Computed values

[r²SCAN] Lu2Si2O7 (C2/m), -1.5% biaxial strain in the (100) plane: minimum optical phonon frequency ω_min at the Γ point (imaginary modes negative) = 89.32 cm-1, mean clamped-ion dielectric constant = 3.120, n_avg (long-wavelength limit, mean over directions) = 1.766; vs expt.: Lu2Si2O7 (C2/m): refractive index = 1.74 (Ce-doped)
[r²SCAN] MnPd2PtO6 (Cmmm), -0.75% equibiaxial strain in (001): minimum optical phonon frequency ω_min at the Γ point (imaginary modes negative) = 129.8 cm-1
[PET-OMat-S (machine-learned potential)] MgZr3 (Pmm2): minimum optical phonon frequency ω_min at the Γ point (imaginary modes negative) = 65.73 cm-1
[GGA-PBEsol] CaSnSeO6 (P312): minimum optical phonon frequency ω_min at the Γ point (imaginary modes negative) = 124.6 cm-1, mean clamped-ion dielectric constant = 3.739, n_avg (long-wavelength limit, mean over directions) = 1.934
[GGA-PBEsol] Ti3Mo2 (R-3m): minimum optical phonon frequency ω_min at the Γ point (imaginary modes negative) = 152.4 cm-1, phonon contribution to the basal-plane electrical resistivity at 300 K = 58.99 micro-ohm cm, 300 K lattice-scattering resistivity along c = 32.99 micro-ohm cm, λ = 0.753, electronic MFP λ_e (T = 300 K) = 2.128 nm
[r²SCAN] BaSrHgSb2 (Cmc21): minimum optical phonon frequency ω_min at the Γ point (imaginary modes negative) = 32.07 cm-1
[r²SCAN+rVV10] InAs (P4/nmm): minimum optical phonon frequency ω_min at the Γ point (imaginary modes negative) = 56.90 cm-1
[GGA-PBEsol] Ca2Zn3Se5 (R3m): minimum optical phonon frequency ω_min at the Γ point (imaginary modes negative) = -27.13 cm-1, mean clamped-ion dielectric constant = 6.038, n_avg (long-wavelength limit, mean over directions) = 2.457
[GGA-PBEsol] LaCoSi2 (Cmcm): minimum optical phonon frequency ω_min at the Γ point (imaginary modes negative) = 109.7 cm-1
[Tersoff (force field)] SiGe9 (I-4m2), -1.6% strain applied along the [110] axis: minimum optical phonon frequency ω_min at the Γ point (imaginary modes negative) = 81.12 cm-1
[GGA-PBEsol] zircon-type LuPO4 (I41/amd), -1.5% strain applied along the [001] axis: minimum optical phonon frequency ω_min at the Γ point (imaginary modes negative) = 110.5 cm-1, κ_l,avg (300 K) = 14.89 W m-1 K-1, phonon thermal conductivity perpendicular to the c-axis at 300 K = 13.28 W m-1 K-1, c-axis lattice thermal conductivity at 300 K = 18.10 W m-1 K-1, mean κ_lat of the monoisotopic crystal at T = 300 K = 14.90 W m-1 K-1; vs expt.: unstrained LuPO4 (I41/amd): thermal conductivity = 11.97 W/(m K) (polycrystal, 98% dense, 293 K, from thermal diffusivity and specific heat)
[GGA-PBEsol] Mg2Hg2SeTe3 (P-4m2): minimum optical phonon frequency ω_min at the Γ point (imaginary modes negative) = 22.33 cm-1
[HSE12s] TiPdNiGa (F-43m): minimum optical phonon frequency ω_min at the Γ point (imaginary modes negative) = 80.06 cm-1
[GGA-PBEsol] Cu2NiSiS3Te (Cm): minimum optical phonon frequency ω_min at the Γ point (imaginary modes negative) = 52.77 cm-1
[HSE] BaLaN (P4/nmm) (remark: doubtful: differences from other cells or methods may come from unequal k-meshes, smearings or other settings): minimum optical phonon frequency ω_min at the Γ point (imaginary modes negative) = 23.57 cm-1
[SevenNet-0 (machine-learned potential)] La2CrMoO8 (C2), +2% strain applied along the [001] axis: minimum optical phonon frequency ω_min at the Γ point (imaginary modes negative) = 19.02 cm-1